Cd3S2Se (space group P63mc) | PBEsol | V/N 25.9 Å3/atom
Ta2TiGe (space group Cmcm) | HSE06 | V/N 16.5 Å3/atom
Sr2TeSe2 (space group #139), 4 GPa | vdW-DF-cx | V/N 27.6 Å3/atom
Al2Au2InP5 (space group #20) | r2SCAN | V/N 21.6 Å3/atom
WZr3Ta4 (space group #123) | PBEsol | V/N 18.8 Å3/atom
CO2 (space group #136), 4 GPa | r2SCAN+rVV10 | V/N 11.1 Å3/atom [experimental value: CO2 (Pa-3) at ambient pressure: volume 14.82 Å³/atom (150 K, diffraction)]
GaFeMo (space group #44), parallel magnetic moments | r2SCAN (remark: doubtful) | V/N 13.7 Å3/atom
Zn2SiO4-V (space group Imma) | PBEsol | V/N 9.9 Å3/atom [experimental value: volume 9.90 Å³/atom (diffraction)]
Co2RuMgC (space group #123), biaxially strained by -1.5% in the (001) plane | SevenNet-0 (machine-learned potential) | V/N 11.4 Å3/atom
BaBe2ZnB2O6F2 (space group P-3) | PET-OMat-S (machine-learned potential) | V/N 10.6 Å3/atom
C28H26Sn2 (space group P-1) | HSE06+D3 | V/N 10.8 Å3/atom
SrS3 (space group #41), biaxially strained by +1.2% in the (001) plane | r2SCAN | V/N 25.5 Å3/atom
GaInCdGeN4 (space group #82), uniaxial strain ε = -2% along [100] | HSE06 | V/N 13.1 Å3/atom
RbMgCrCl6 (space group P312), spins alternating (10-11) planes | r2SCAN | V/N 28.2 Å3/atom
RhNiAl3 (space group #156) | PET-OMat-S (machine-learned potential) | V/N 14.8 Å3/atom
Cu2Pd3W (space group #123), biaxially strained by -2% in the (001) plane | PET-OMAD-S (machine-learned potential) | V/N 13.5 Å3/atom
ordered PbSe0.8Te0.2 (space group #87) | r2SCAN | V/N 30.6 Å3/atom
C5H6N2O4 (space group #2), biaxially strained by +2% in the (010) plane | r2SCAN+D3(BJ)-ATM | V/N 9.5 Å3/atom [experimental value: unstrained C5H6N2O4 (P-1): volume 9.88 Å³/atom (293 K, diffraction)]
CuNb2 (space group #194), 20 GPa | PBEsol | V/N 14.2 Å3/atom
Ni2Pt5 (space group #139), uniaxial strain ε = +1% along [110] | MACE-MPA-0 (machine-learned potential) | V/N 14.5 Å3/atom
hcp Y (space group P63/mmc) | HSE06 | V/N 33.8 Å3/atom [experimental value: volume 33.01 Å³/atom (diffraction)]
A-type Y2O3 (space group P-3m1), -1.2% uniaxial strain along [1-100] | r2SCAN | V/N 13.5 Å3/atom [experimental value: unstrained Y2O3 (Ia-3): volume 14.87 Å³/atom (diffraction)]
F (space group #64), 8 GPa | r2SCAN+D3(BJ) | V/N 10.1 Å3/atom
NbTaLi2O6 (space group #146) | HSE06 | V/N 10.5 Å3/atom